Computed values

Within DFT (PBEsol), hexagonal YHfCu4Al2 (P-6m2) (remark: without LO-TO splitting) is found to have a highest optical phonon frequency at Γ of 316 cm-1. tetragonal ordered Ge0.25Si0.75 (I-42d) (-3% uniaxial strain parallel to [100]) was studied in hybrid DFT (HSE06) (remark: without LO-TO splitting), where its highest optical phonon frequency at Γ equals 518 cm-1. When Ge0.25Si0.75 (diamond-type random alloy, Fd-3m) is measured, the highest zone-centre phonon is 502 cm⁻¹ (film, 300 K, Raman scattering). Within PET-OMAD-S (machine-learned potential), trigonal RbKCd2Sb2 (P-3m1) (remark: without LO-TO splitting) is found to have a highest optical phonon frequency at Γ of 167 cm-1. Within DFT (PBEsol), rhombohedral Pb4HgS5 (R-3m) (remark: without LO-TO splitting) is found to have a highest optical phonon frequency at Γ of 236 cm-1. orthorhombic ScSn (Cmcm) was studied in DFT-LDA (remark: without LO-TO splitting), where its highest optical phonon frequency at Γ equals 236 cm-1. Within hybrid DFT (HSE06), rhombohedral FeScF6 (R-3) (remark: doubtful; without LO-TO splitting) is found to have a highest optical phonon frequency at Γ of 659 cm-1. orthorhombic CuGaSTe (I212121) was studied in PET-OMAD-S (machine-learned potential) (remark: without LO-TO splitting), where its highest optical phonon frequency at Γ equals 295 cm-1. Within hybrid DFT (HSE06), rhombohedral CdMn2TiO6 (R3) (at the lattice parameters of CdMn2SnO6) (remark: without LO-TO splitting) is found to have a highest optical phonon frequency at Γ of 642 cm-1. Within BEEF-vdW, BaCaOSe (P63mc) (on the lattice of BaCaOS) (remark: without LO-TO splitting) is found to have a highest optical phonon frequency at Γ of 547 cm-1. Within DFT (PBEsol), hexagonal InYO2 (P63/mmc) (at the lattice parameters of InBiO2) (remark: without LO-TO splitting) is found to have a highest optical phonon frequency at Γ of 472 cm-1. Within DFT (PBEsol), tetragonal MgScNO (P4/mmm) (remark: without LO-TO splitting) is found to have a highest optical phonon frequency at Γ of 541 cm-1. Within DFT (PBEsol), tetragonal ordered LiCl0.5I0.5 (I-42d) ((001) biaxial strain, ε_∥ = +3%, ε_⊥ = 0) (remark: without LO-TO splitting) is found to have a highest optical phonon frequency at Γ of 355 cm-1. Within DFT (PBEsol), VPbO2 (R-3m) (+1% uniaxial strain along [11-20]) (remark: without LO-TO splitting) is found to have a highest optical phonon frequency at Γ of 479 cm-1. trigonal PbCdSSe (P3m1) was studied in PET-OMat-S (machine-learned potential) (remark: without LO-TO splitting), where its highest optical phonon frequency at Γ equals 272 cm-1. monoclinic Cu2CdSiO4 (C2/m) was studied in SevenNet-l3i5 (machine-learned potential) (remark: without LO-TO splitting), where its highest optical phonon frequency at Γ equals 736 cm-1. Within DFT (r2SCAN), orthorhombic MoAu3 (Pmmn) (remark: doubtful; without LO-TO splitting) is found to have a highest optical phonon frequency at Γ of 172 cm-1. B1 CdS was studied in DFT-LDA (remark: without LO-TO splitting), where its highest optical phonon frequency at Γ equals 145 cm-1. As measured, CdS (F-43m) has a highest zone-centre phonon of 246 cm⁻¹ (film, 4.1 nm, 100 K, in situ resonant Raman). trigonal SnSeTe (P-3m1) (+1.5% equibiaxial strain in (0001)) was studied in DFT-LDA (remark: doubtful: it relaxed to a cell whose proportions differ from the given one's by over 8%; without LO-TO splitting), where its highest optical phonon frequency at Γ equals 187 cm-1. Within r2SCAN+D3(BJ), rhombohedral BaV2As2O11 (R-3m) (remark: without LO-TO splitting) is found to have a highest optical phonon frequency at Γ of 996 cm-1. Within MACE-MPA-0 (machine-learned potential), tetragonal NiPtAl2 (I-4m2) (remark: without LO-TO splitting) is found to have a highest optical phonon frequency at Γ of 337 cm-1. Within r2SCAN+D3(BJ), orthorhombic Sc2S2BrI (Pmm2) (remark: without LO-TO splitting) is found to have a highest optical phonon frequency at Γ of 337 cm-1. hexagonal Ba2Ag8ZnHg (P-6m2) was studied in DFT (PBEsol) (remark: without LO-TO splitting), where its highest optical phonon frequency at Γ equals 199 cm-1. Within HSEsol, CsCl-type PdAl (remark: without LO-TO splitting) is found to have a highest optical phonon frequency at Γ of 238 cm-1. GeSi6C (R3m) was studied in PET-OMat-S (machine-learned potential) (remark: without LO-TO splitting), where its highest optical phonon frequency at Γ equals 730 cm-1. Within DFT (r2SCAN), trigonal LiInTe2 (P-3m1) (remark: without LO-TO splitting) is found to have a highest optical phonon frequency at Γ of 235 cm-1. monoclinic Zn2Sn2Bi3As (C2) was studied in PET-OMAD-S (machine-learned potential) (remark: without LO-TO splitting), where its highest optical phonon frequency at Γ equals 233 cm-1. La2TiNbGe2 (P-4m2) (+2% biaxial strain in the (001) plane) was studied in HISS (remark: without LO-TO splitting), where its highest optical phonon frequency at Γ equals 250 cm-1. Within PET-MAD-S 1.6 (machine-learned potential), monoclinic In2AlGaN3P (Cm) (remark: without LO-TO splitting) is found to have a highest optical phonon frequency at Γ of 602 cm-1. Within HSE06+D3, NO2 (P-1) (at 8 GPa) (remark: without LO-TO splitting) is found to have a highest optical phonon frequency at Γ of 1925 cm-1. Experiment gives NO2 (Im-3) at ambient pressure a highest zone-centre phonon of 1724 cm⁻¹ (Raman). trigonal SiGe4C (P3m1) (under 6 GPa pressure) was studied in HISS (remark: without LO-TO splitting), where its highest optical phonon frequency at Γ equals 720 cm-1. Within HISS, Mg4IrCu (I422) (at 10 GPa) (remark: without LO-TO splitting) is found to have a highest optical phonon frequency at Γ of 355 cm-1. Within r2SCAN+rVV10, Na2RuBr6 (R-3) (remark: without LO-TO splitting) is found to have a highest optical phonon frequency at Γ of 227 cm-1.